With PET-MAD-S 1.6 (machine-learned potential), we obtain for Ga4Al2N5Sb (space group Pm) a bulk modulus K of 133 GPa.
With DFT-PBE, we obtain for In2AlN3 (space group I-4m2) a cell volume per atom of 14.1 Å^3/atom.
Calculations on 2H-silver gallium oxide with mBJ yield a calculated minimum direct band gap of 3.182 eV. As measured, AgGaO2 (β, cristobalite structure, Pna21) has a band gap of 2.18 eV.
Calculations on Cu3Sn (space group Pm-3m) with DFT-PBE yield a cell volume per atom of 14.9 Å^3/atom. As measured, Cu3Sn (Cmcm) has a volume of 14.28 Å³/atom (293 K, diffraction).
With DFT-PBEsol, we obtain for Cr3Ge (space group Pm-3m) a DOS near E_F (about ±0.2 eV) of 1.456 states/eV per atom.
Calculations on FeRhGe (space group P-62m) with SevenNet-l3i5 (machine-learned potential) yield a bulk modulus K of 175 GPa.
Calculations on CaPt2 (space group Fd-3m) (keeping the CaAl2 lattice) with AM05 yield a DOS near E_F (about ±0.2 eV) of 0.703 states/eV per atom.
With hybrid DFT (HSE06), we obtain for MgRuO3 (space group R-3) (remark: doubtful: the run may have ended in a false, metastable or unconverged electronic or spin state) a maximum spin magnetic moment on a single atom of 0.000 μ_B.
With DFT-PBE, we obtain for LaPdBiSb (space group P4/nmm) a DOS near E_F (about ±0.2 eV) of 0.639 states/eV per atom.
Calculations on an atomically thin sheet of lead chloride with DFT-PBEsol yield an E_vac − E_CBM of 4.29 eV.
With PET-MAD-S 1.6+D3(BJ) (machine-learned potential), we obtain for ordered Ga0.5Al0.5N (space group P-4m2) a cell volume per atom of 10.8 Å^3/atom.
With DFT (LDA), we obtain for HgZnS2 (space group R3m) (on the lattice of HgZnSe2) a minimum optical phonon frequency ω_min at the Γ point (imaginary modes negative) of 44.96 cm⁻¹.
Calculations on Mo2S3Te (space group Imm2) (at 2 GPa) with PBE+D3(BJ) yield a maximum first-shell bond length around tellurium of 2.697 Å and a change in cell volume of -3.684 %.
Calculations on ordered InP0.25As0.75 (space group Amm2) with DFT-PBEsol yield a calculated energy gap of 0.00 eV.
With MACE-MPA-0 (machine-learned potential), we obtain for IrNi7Ge2Si6 (space group Pm) (+2% biaxial strain in the (001) plane) a total energy per atom referenced to zero strain of 6.785 meV/atom and an average in-plane normal stress (+ tensile, − compressive) of 4.123 GPa.
Calculations on TiWO5 (space group Pmm2) (-0.8% uniaxial deformation along [010]) with DFT (LDA) (remark: doubtful: the gap is so narrow that the bands may be crossed or inverted) yield a calculated energy gap of 0.10 eV.